magnesium manganese oxide Mg₄MnO₆ [No. 167] / PBE+U / highest spin magnetic moment among all atomic sites: 3.020 μ_B
Se1 Te1 V1, ultrathin sheet, in-plane ε_xx = ε_yy = -1% / DFT-PBE / highest spin magnetic moment among all atomic sites: 1.042 μ_B / energy difference ΔE with respect to the unstrained lattice: 2.175 meV/atom / mean in-plane 2D stress (positive = tensile): -0.964 N/m
Heusler Co₂MnSb / DFT (r2SCAN) / highest spin magnetic moment among all atomic sites: 3.597 μ_B / ν_H: 0.290 / polycrystalline longitudinal elastic wave velocity v_l: 5.704 km/s / aggregate shear-wave velocity V_S: 3.103 km/s / Debye temperature derived from elastic moduli: 434.8 K
As2 Fe1 La1 O6 [No. 146], in the unit cell of LaSb₂FeO₆ / DFT-PBEsol / highest spin magnetic moment among all atomic sites: 3.922 μ_B
gadolinium gallium antimonide GdGaSb₂ [No. 191] / PBE+U / highest spin magnetic moment among all atomic sites: 6.920 μ_B
Mn3 O6 Se1 [No. 146], in the unit cell of Mn₃TeO₆ / DFT-PBEsol / highest spin magnetic moment among all atomic sites: 4.377 μ_B
Fe2ZrWO8 [Amm2] / DFT-PBE (remark: not the ground state) / highest spin magnetic moment among all atomic sites: 3.591 μ_B
niobium manganese nickel carbide Nb₆Mn₃Ni₃C₂ [No. 44] / DFT-PBE / highest spin magnetic moment among all atomic sites: 0.750 μ_B
sodium neodymium sulfide NaNdS₂ [No. 166] / r²SCAN+D3(BJ)-ATM / highest spin magnetic moment among all atomic sites: 2.999 μ_B
CsFeInF6 [Imma] / PBE+U / highest spin magnetic moment among all atomic sites: 3.780 μ_B
layered LiCrO₂ / SCAN (remark: not the ground state) / highest spin magnetic moment among all atomic sites: 2.835 μ_B; vs expt.: ordered moment 2.68 μB (for Cr, give or take 0.13)
Cr1 Na1 S4 Te1 [No. 10], [010] axis strained uniaxially by -1.5% / DFT-PBE / highest spin magnetic moment among all atomic sites: 2.848 μ_B / energy difference ΔE with respect to the unstrained lattice: 1.581 meV/atom / σ (uniaxial, tension positive): -1.367 GPa
half-Heusler HoPtBi / DFT (r2SCAN) / highest spin magnetic moment among all atomic sites: 3.623 μ_B
cesium calcium nickel fluoride Cs₄CaNi₃F₁₂ [No. 166] / PBE+U / highest spin magnetic moment among all atomic sites: 1.840 μ_B
lithium cobalt fluoride LiCoF₄ [No. 14], ferromagnetic configuration / DFT-PBE / highest spin magnetic moment among all atomic sites: 3.115 μ_B; vs expt.: LiCoF4 (P21/c): ordered moment 3.62 μB (for Co, at 2 K, by neutron diffraction, on a powder)
copper cobalt chromium oxide CuCo₃Cr₄O₁₂ [No. 146] / DFT (r2SCAN) / highest spin magnetic moment among all atomic sites: 2.630 μ_B
O6 Re1 Sb1 V1 [No. 4] / DFT (r2SCAN) / highest spin magnetic moment among all atomic sites: 1.770 μ_B
potassium tungsten copper fluoride K₂WCuF₆ [No. 225] / DFT-PBE / highest spin magnetic moment among all atomic sites: 0.000 μ_B
tavorite-type VPO₄F / PBE+U / highest spin magnetic moment among all atomic sites: 1.040 μ_B
cadmium manganese telluride Cd₃Mn₂Te₅ [No. 166], ferromagnetic configuration / hybrid DFT (HSE06) / highest spin magnetic moment among all atomic sites: 4.496 μ_B
As1 Cr1 Li1 O4 [No. 62] / PBE+U / highest spin magnetic moment among all atomic sites: 3.730 μ_B
Mn2 O5 Sb2 [No. 164] / PBE+D2 / highest spin magnetic moment among all atomic sites: 4.121 μ_B
strontium vanadium indium oxide Sr₅V₂InO₁₀ [No. 139] / PBE+U / highest spin magnetic moment among all atomic sites: 1.470 μ_B
Mn4 Se1 Te3 [No. 99], -0.5% biaxial strain parallel to (001) / r²SCAN+rVV10 / highest spin magnetic moment among all atomic sites: 4.004 μ_B